Computed values

InNbO4 (P2/c, no. 13), Se-on-In substitution, site fraction 1/4 by HSE06 => unit-cell parameter a 4.869 Å, length of lattice vector b 5.884 Å, unit-cell edge length c 5.212 Å, mean distance between the dopant and its 6 nearest neighbours 2.338 Å, ΔV/V (per-atom volumes) 3.451 %
Li3YAs2 (C2/m, no. 12), Sb-on-As substitution, site fraction 1/8 by r2SCAN => unit-cell parameter a 7.389 Å, length of lattice vector b 4.263 Å, unit-cell edge length c 6.841 Å, mean distance between the dopant and its 10 nearest neighbours 2.884 Å, ΔV/V (per-atom volumes) 2.791 %
A15 V3Au by r2SCAN => unit-cell parameter a 4.840 Å [expt.: a = 4.88 Å (A15)]
Au5Sn (R32, no. 155) by r2SCAN => unit-cell parameter a 5.155 Å, unit-cell edge length c 14.38 Å [expt.: a = 5.092, c = 14.333 Å (diffraction)]
Mo3Ge4Si2 (C2/m, no. 12) by r2SCAN => unit-cell parameter a 8.701 Å, length of lattice vector b 3.278 Å, unit-cell edge length c 9.863 Å
ordered PbZr0.5Ti0.5O3 (Pmm2, no. 25), F-on-O substitution (next to 2 Ti), dopant: F, 8.33% by r2SCAN => unit-cell parameter a 4.242 Å, length of lattice vector b 8.033 Å, unit-cell edge length c 4.085 Å, ΔV/V (per-atom volumes) 0.774 %
MgFeC2O6 (R-3, no. 148), Cr-on-Fe substitution, site fraction 1/4 by r2SCAN => unit-cell parameter a 4.663 Å, unit-cell edge length c 15.12 Å, mean distance between the dopant and its 6 nearest neighbours 2.154 Å, ΔV/V (per-atom volumes) 0.482 %
SrTiP2O8 (C2/c, no. 15), As-on-P substitution, site fraction 1/8 by HSE06 => unit-cell parameter a 16.69 Å, length of lattice vector b 5.202 Å, unit-cell edge length c 8.224 Å, mean distance between the dopant and its 4 nearest neighbours 1.672 Å, ΔV/V (per-atom volumes) 1.020 %
Ti4CoSn (P4/mcc, no. 124), In-on-Sn substitution, site fraction 1/4 by r2SCAN => unit-cell parameter a 6.216 Å, unit-cell edge length c 5.303 Å, mean distance between the dopant and its 10 nearest neighbours 2.842 Å, ΔV/V (per-atom volumes) 0.078 %
BaZn2Si2O7 (Cmcm), Hg substituting for Zn, 12.5% Hg by HSE06 => unit-cell parameter a 13.07 Å, length of lattice vector b 7.931 Å, unit-cell edge length c 6.669 Å, mean distance between the dopant and its 4 nearest neighbours 2.210 Å, ΔV/V (per-atom volumes) 1.816 %
Hf2CSe (R3m, no. 160), Mo-on-Hf substitution (site 1 of 2), site fraction 1/14 by r2SCAN => unit-cell parameter a 3.417 Å, unit-cell edge length c 18.77 Å, mean distance between the dopant and its 3 nearest neighbours 2.194 Å, ΔV/V (per-atom volumes) 0.011 %
CaV2O5 (P21/m, no. 11), Lu-on-Ca substitution, site fraction 1/4 by r2SCAN => unit-cell parameter a 4.901 Å, length of lattice vector b 3.546 Å, unit-cell edge length c 11.33 Å, mean distance between the dopant and its 8 nearest neighbours 2.348 Å, ΔV/V (per-atom volumes) -1.114 %
MoOBr4 (P1, no. 1) by r2SCAN+rVV10 => unit-cell parameter a 3.928 Å, length of lattice vector b 6.590 Å, unit-cell edge length c 6.590 Å, mass per unit volume 4.609 g cm⁻³, avg. NN distance r_NN 2.212 Å, average Br nearest-neighbor distance 2.463 Å
SrZr2Pt2 (I4/mmm, no. 139) by r2SCAN => unit-cell parameter a 4.688 Å, unit-cell edge length c 10.83 Å
Pb5SnS3Se3 (P3m1, no. 156) by r2SCAN => unit-cell parameter a 4.277 Å, unit-cell edge length c 20.99 Å
TaCo2Al5 (P2/m, no. 10) by r2SCAN => unit-cell parameter a 4.529 Å, length of lattice vector b 5.582 Å, unit-cell edge length c 4.639 Å, mass per unit volume 6.440 g cm⁻³, avg. NN distance r_NN 2.653 Å, mean bond length at the Ta site for 12-fold coordination 2.706 Å